Computed values

diiron carbide in Pnnm, ferromagnetic order by PBE (remark: doubtful: it includes the strain energy of another functional's geometry) -> ΔH$_{f}$ 0.1 eV per atom [lab value: Fe2C (phase not stated): formation enthalpy 4.93 kcal/mol (298 K)]
full-Heusler Co$_{2}$FeSi, under biaxial strain of +0.5% in the (001) plane by PBEsol -> mass density 7.751 g/cm³, average nearest-neighbour interatomic distance 2.413 angstrom, shortest Si nearest-neighbour distance 2.413 angstrom, longest Si–X distance (X = first-shell neighbor) 2.413 angstrom, lattice strain Δd/d$_{0}$ of the (001) planes -0.692 %
Al$_{4}$GaIn$_{3}$O$_{12}$ in R3 by r2SCAN -> computed band gap 3.4 eV
Pd$_{3}$LaN$_{2}$I$_{2}$ in Cc by PBEsol -> ΔH$_{f}$ -0.3 eV per atom
thiospinel iron chromium sulfide by MACE-MPA-0 (machine-learned potential) -> ΔH$_{f}$ -0.5 eV per atom [lab value: formation enthalpy -488 kJ/mol (at 298 K, by galvanic cell measurements)]
Hf$_{2}$SnSiO$_{8}$ in Immm by PBEsol -> a-axis length 6.158 angstrom, b 6.590 angstrom, lattice constant c 6.592 angstrom, mass density 7.845 g/cm³, average nearest-neighbour interatomic distance 1.907 angstrom
SnInAu$_{6}$ in P4/mmm by revPBE -> mean density of states in a window of roughly ±0.2 eV centred on E$_{F}$ 0.332 states/eV per atom
BaFe2S3 in Cmcm, +1.5% uniaxial strain along [100] by PBE (remark: doubtful) -> V/N 20 Å³/atom [lab value: unstrained BaFe2S3 (Cmcm): volume 21.70 Å³/atom (diffraction)]
NaCa2Nb3O10 in P4/mmm by PBE -> ΔH$_{f}$ -2.7 eV per atom
Zn$_{3}$HgCdTe$_{5}$ in Cm, +1% [001] uniaxial strain by HSE06@PBE -> computed lowest direct band-gap energy E$_{dir}$ 1.418 eV
CsMnF3 in Pm-3m, on the lattice of CsTiF3 by PBE -> largest local spin magnetic moment μ$_{spin}$ 4.949 μB [lab value: unstrained CsMnF3 (Pm-3m): ordered moment 4.77 μB (for Mn, 10 K, neutron powder diffraction)]
CaNa$_{4}$Te$_{2}$Cl$_{2}$ in I4/mmm by HSE06@PBE -> computed lowest direct band-gap energy E$_{dir}$ 2.115 eV